First-principles data

* CeHf3N4 [R-3m]: r²SCAN volume 12.5 Å³/atom
* BiThO2(IO4) [Pc, No. 7]: r2SCAN+D4 volume 14.7 Å³/atom
* KHF2 [Pnnm, No. 58]: HSE volume 16.6 Å³/atom [experiment: KHF2 (I4/mcm): volume 13.68 Å³/atom (diffraction)]
* RbAg3TeSe [C2/m, No. 12]: r2SCAN+rVV10 volume 26.0 Å³/atom